First-principles data

formula & symmetry & case & theory & remark & calculated E_gap [eV] & lab value \\
\hline
AsF6Na2Rb & #225 & - & HSE & - & 3.73 & - \\
CoNiGa2 & P4/mmm & P4/mmm order with 33% unlike pairs & MVS & - & 0.00 & - \\
C6Cl2N2S4 & #14 & +2.4% biaxial strain parallel to (001), zero out-of-plane strain & DD-PBE0 & - & 2.18 & - \\
C12H12N2Se2 & #2 & - & HSE06+D3 & - & 3.04 & - \\
Bi2Ge2Te5 & #1 & P1 ordered phase, 56% dissimilar pairs & HSE & - & 0.61 & - \\
USi3 & Pm-3m & +0.5% biaxial strain in the (001) plane & GGA-PBEsol & - & 0.00 & unstrained USi3 (cubic, Pm-3m): band gap = 0 eV (metallic, no gap) \\
Pd2Ti & #139 & - & HSE12s & - & 0.00 & - \\
Ta6FeAlGa & P-6 & - & AM05 & - & 0.00 & - \\
Au3Ni & #139 & - & revTPSS & - & 0.00 & - \\
Sb2Sc2Se3Te3 & #6 & at a pressure of 2 GPa & r²SCAN+D3(BJ) & - & 0.41 & - \\
AuIn4P2 & #12 & - & HSE & doubtful: it relaxed to a cell whose proportions differ from the given one's by over 8% & 0.00 & - \\
CoH6Sn & #148 & - & GGA-PBEsol & - & 0.00 & - \\
Ag5LaTe4 & #12 & - & HSE & - & 0.75 & - \\
Ba2BiTaO6 & Pmm2 & -1% uniaxial strain along [010] & HSE06@PBE & - & 3.01 & Ba2BiTaO6 (R-3): band gap = 3.2 eV (film, 40 nm, optical absorption) \\
BaCu2TiS4 & I222 & - & GW (G0W0@HSE06) & - & 1.99 & - \\
CuN2P & #122 & - & GGA-PBEsol & - & 1.77 & - \\
antifluorite dimagnesium carbide & - & -2.25% biaxial strain parallel to (001), zero out-of-plane strain & r²SCAN & - & 1.05 & - \\
Nb2CrRu & Fm-3m & - & TM & - & 0.00 & - \\
La4MnN4Pd & #65 & - & LDA & - & 0.00 & - \\
MnPd2Sc4Zn & #166 & - & r²SCAN+rVV10 & - & 0.00 & - \\
CdGaRu & #63 & using the MgRuGa cell parameters & GGA-PBEsol & - & 0.00 & - \\
CoIr7Mn4 & #5 & - & r²SCAN & not the ground state & 0.00 & - \\
CdS3Sn2 & #63 & - & HSE & - & 0.00 & - \\
chromium disilicide & #70 & applied [010]–[100] shear of +2.25% & LDA & doubtful & 0.00 & unstrained CrSi2 (P6222): band gap = 0.34 eV (300 K, bulk sample) \\